Simulation summary

BiSbSeTe2, Pb substituting for Bi in a sheet, 1 in 4 | LDA | electron work function: 5.33 eV
yttrium scandium silicide (Y<sub>2</sub>Sc<sub>2</sub>Si<sub>3</sub>) (P-6m2), (11-20) slab, film 9.4 angstroms in thickness | GGA-PBEsol | electron work function: 3.75 eV
ordered Mg<sub>0.6</sub>Zn<sub>0.4</sub>O (C2/m), (100) slab, film 8.7 angstroms in thickness | PBE+D3 | electron work function: 5.24 eV
Ti2VCN2 (P3m1), (11-20) surface, 4.4 Å film | GGA-PBEsol | electron work function: 3.74 eV
ScSbTe<sub>3</sub>, Pb-on-Sc substitution in a sheet, substitution level 1/4 | GGA-PBEsol (remark: doubtful) | electron work function: 5.32 eV
InGaTe2, Pb substituting for Ga in a sheet, 1 in 9 | PBE+D3(BJ) | electron work function: 4.60 eV
CuHFCl (R3m), atomically thin sheet, 3L | PBE+D3 (remark: doubtful) | electron work function: 8.82 eV
Ag-Al compound AgAl<sub>6</sub> (R-3), (11-20) slab, film 11.3 angstroms in thickness | LDA | electron work function: 4.32 eV
tantalum arsenide (TaAs) (I4<sub>1</sub>md), (100) slab, film 6.8 angstroms in thickness | LDA | electron work function: 5.03 eV
AgCuAl2 (Pmmm), (110) surface, 6.1 Å film | GGA-PBEsol | electron work function: 4.47 eV
sodium aluminum germanide (NaAlGe) (P4/nmm), (100) slab, film 6.3 angstroms in thickness | GGA-PBEsol | electron work function: 3.71 eV
lanthanum telluride (LaTe<sub>3</sub>) (Cmcm), atomically thin sheet, 2L | PBE+D4 | electron work function: 4.96 eV [experiment: LaTe3 (Cmcm): work function = 4.7 eV (film, 20 nm, (010) face, Kelvin probe force microscopy immediately after exfoliation)]
TiSi (Cmmm), (100) surface, 10.8 Å film | LDA | electron work function: 4.09 eV
zirconium titanium nitride (ZrTi<sub>2</sub>N<sub>3</sub>) (P-3m1), (10-10) slab, film 10.6 angstroms in thickness | GGA-PBEsol | electron work function: 4.03 eV
Fe6Co5Ni (Cmmm), (010) surface, 11.9 Å film | GGA-PBEsol | electron work function: 4.94 eV
C (R-3m), atomically thin sheet, 1L nanosheet | HSEsol (remark: doubtful) | electron work function: 4.35 eV [experiment: C (graphene, P63/mmc): work function = 4.6 eV (monolayer)]
CoZnOS (P3m1), (11-20) slab, film 5.2 angstroms in thickness | GGA-PBEsol | electron work function: 4.92 eV
W<sub>2</sub>MoGeSi<sub>5</sub> (Cm), (010) slab, film 6.8 angstroms in thickness | r²SCAN | electron work function: 4.30 eV
zinc oxide (ZnO), (110) slab, slab thickness of about 9 Å | LDA (remark: doubtful) | electron work function: 5.51 eV
molybdenum carbide (MoC), (11-20) slab, slab thickness of about 7 Å | GGA-PBE | electron work function: 4.26 eV
WMo2Si6 (Immm), (010) surface, 7.8 Å film | RPBE | electron work function: 4.38 eV
marcasite-type RuP<sub>2</sub> (Pnnm), (100) slab, film 10.2 angstroms in thickness | GGA-PBEsol | electron work function: 5.00 eV
vanadium selenide (VSe<sub>2</sub>), As-on-Se substitution in a sheet, doped with 12.5% arsenic | GGA-PBEsol (remark: doubtful) | electron work function: 5.20 eV
Ni-Al compound NiAl (R-3m), (11-20) slab, film 6.8 angstroms in thickness | GGA-PBE | electron work function: 4.21 eV [experiment: NiAl (CsCl structure (B2), Pm-3m): work function = 4.81 eV ((110) face, photoemission low-energy cutoff)]